{"formula": "TaWSe2Te2", "sg": "P3m1", "case": "+0.5% biaxial strain in the (0001) plane", "xc": "rVV10", "remark": "without LO-TO splitting", "highest-frequency Γ mode without LO–TO splitting [cm^-1]": 253}
{"formula": "SrZn2F6", "sg": "P-31m", "case": "-2% uniaxial strain along [1-100]", "xc": "MN15-L", "calculated band gap E_g [eV]": 4.6}
{"formula": "rhombohedral magnesium lanthanum tantalum oxide (Mg2LaTaO6)", "sg": "R-3", "xc": "DFT (LDA)", "remark": "doubtful", "effective mass of electrons [m_0]": 1.01}
{"formula": "cubic strontium gold antimonide (Sr2AuSb)", "sg": "Fm-3m", "xc": "DFT (PBEsol)", "Hill shear modulus [GPa]": 25.51, "E_Hill [GPa]": 63.90, "second-order elastic constant C11 [GPa]": 86.31, "second-order elastic constant C12 [GPa]": 21.37, "second-order elastic constant C44 [GPa]": 21.69}
{"formula": "Ag2MnSnS4", "sg": "I-42m", "xc": "r2SCAN+rVV10", "formation energy from the elements [eV/atom]": -0.4}
{"formula": "Au2HgSnTe4", "sg": "I-42m", "xc": "TPSS", "average DOS within approximately ±0.2 eV of the Fermi level [states/eV per atom]": 0.129}
{"formula": "tetragonal intermetallic AuNa2Ag", "sg": "I-4m2", "xc": "DFT (PBEsol)", "average DOS within approximately ±0.4 eV of the Fermi level [states/eV per atom]": 0.279, "ω_max(Γ) of the simulation cell [cm^-1]": 213.8}
{"formula": "tetragonal cesium silver iodide (Cs3Ag2I)", "sg": "P4/mmm", "xc": "SCAN0", "calculated band gap E_g [eV]": 1.3}
{"formula": "tetragonal lithium aluminum chloride (LiAlCl4)", "sg": "I-4", "xc": "PBE0", "calculated minimum direct band gap [eV]": 8.225}
{"formula": "orthorhombic GeHfO4", "sg": "C2221", "xc": "DFT (PBEsol)", "remark": "doubtful", "directionally averaged hole effective mass (harmonic mean) [m_0]": 2.633}
{"formula": "monoclinic Rb2NaRhI4Br2", "sg": "C2/m", "case": "pressure: 4 GPa", "xc": "DFT (PBEsol)", "calculated minimum direct band gap [eV]": 1.102}
{"formula": "SrSnTeO6", "sg": "P312", "xc": "PET-OMat-S (machine-learned potential)", "second-order elastic constant C44 [GPa]": 36.42, "polycrystalline Poisson's ratio ν (Hill average)": 0.287, "speed of sound (longitudinal, polycrystalline) [km/s]": 5.284, "aggregate shear-wave velocity V_S [km/s]": 2.890, "Debye temperature derived from elastic moduli [K]": 387.7}
{"formula": "tetragonal Sr2SiGeN4", "sg": "I-4", "xc": "AM05", "effective mass of electrons [m_0]": 0.32}
{"formula": "half-Heusler NbIrSn", "case": "under biaxial strain of +1.6% in the (001) plane, other dimensions fixed", "xc": "DFT (LDA)", "calculated band gap E_g [eV]": 0.5}
{"formula": "trigonal intermetallic Zr2Pd4ZnAl", "sg": "P-3m1", "xc": "DFT (PBEsol)", "second-order elastic constant C33 [GPa]": 261.2, "second-order elastic constant C44 [GPa]": 42.35, "polycrystalline Poisson's ratio ν (Hill average)": 0.356, "speed of sound (longitudinal, polycrystalline) [km/s]": 5.113, "aggregate shear-wave velocity V_S [km/s]": 2.417, "Debye temperature derived from elastic moduli [K]": 316.9}
{"formula": "monoclinic MoTiSiGe3", "sg": "C2", "xc": "hybrid DFT (HSE06)", "remark": "without LO-TO splitting", "highest-frequency Γ mode without LO–TO splitting [cm^-1]": 373}
{"formula": "TlBiTe2", "sg": "R3m", "xc": "PET-OMat-S (machine-learned potential)", "minimum optical phonon frequency ω_min at the Γ point (imaginary modes negative) [cm^-1]": 30.05}
{"formula": "MgCuAl", "sg": "Imma", "case": "at 10 GPa", "xc": "DFT (r2SCAN)", "minimum optical phonon frequency ω_min at the Γ point (imaginary modes negative) [cm^-1]": 120.0}
{"formula": "In2Al3PAs4", "sg": "I-4m2", "xc": "EV93", "calculated band gap E_g [eV]": 1.5}
{"formula": "tetragonal intermetallic MoCuZn2", "sg": "P4/mmm", "xc": "PET-OMAD-S (machine-learned potential)", "incompressibility [GPa]": 158}
{"formula": "hexagonal strontium copper germanide (SrCuGe)", "sg": "P63/mmc", "xc": "hybrid DFT (HSE06)", "average DOS within approximately ±0.2 eV of the Fermi level [states/eV per atom]": 0.466}
{"formula": "HfSn3S5Se3", "sg": "R3m", "xc": "HSE12s", "calculated band gap E_g [eV]": 1.1}
{"formula": "Cd2Mn3SSe4", "sg": "R3m", "xc": "MACE-MPA-0 (machine-learned potential)", "remark": "not the ground state", "average volume per atom [Å³/atom]": 27}
{"formula": "triclinic Au2P2TeSe3", "sg": "P1", "xc": "vdW-DF-cx", "average volume per atom [Å³/atom]": 24}
{"formula": "rhombohedral titanium tantalum carbide (TiTaC)", "sg": "R3m", "xc": "SCAN", "calculated band gap E_g [eV]": 0.0}
{"formula": "tetragonal intermetallic FePt2Ni", "sg": "P4/mmm", "case": "(001) biaxial strain, ε = +1%", "xc": "r2SCAN+rVV10", "total magnetic moment per atom [μB/atom]": 1.3}
{"formula": "tetragonal intermetallic Fe2Pd5Pt", "sg": "I4/mmm", "xc": "hybrid DFT (HSE06)", "energy of mixing ΔE_mix (reference states: FePt3 and FePd3, both in space group Pm-3m) [meV/atom]": -5.219, "polycrystalline Poisson's ratio ν (Hill average)": 0.331, "speed of sound (longitudinal, polycrystalline) [km/s]": 4.902, "aggregate shear-wave velocity V_S [km/s]": 2.466, "Debye temperature derived from elastic moduli [K]": 337.6}
{"formula": "orthorhombic intermetallic La2ZnGa", "sg": "Pmm2", "xc": "PET-MAD-S 1.6 (machine-learned potential)", "remark": "without LO-TO splitting", "highest-frequency Γ mode without LO–TO splitting [cm^-1]": 160}
{"formula": "wurtzite CdSe", "sg": "P63mc", "xc": "PET-OMat-S (machine-learned potential)", "average volume per atom [Å³/atom]": 30, "observed": "volume = 28.05 Å³/atom (diffraction)"}
{"formula": "orthorhombic lead tin sulfide (Pb2SnS3)", "sg": "Immm", "case": "(010) biaxial strain, ε = +0.5%", "xc": "HSE12s", "calculated minimum direct band gap [eV]": 0.302, "strain energy [meV/atom]": 0.609, "⟨σ_∥⟩ (tension positive) [GPa]": 0.743}
{"formula": "tetragonal BSi2As", "sg": "I-42d", "xc": "B3PW91", "calculated minimum direct band gap [eV]": 1.091}
{"formula": "tetragonal lanthanum titanium niobium germanide (La2TiNbGe2)", "sg": "P-4m2", "xc": "DFT (PBEsol)", "average DOS within approximately ±0.2 eV of the Fermi level [states/eV per atom]": 1.063}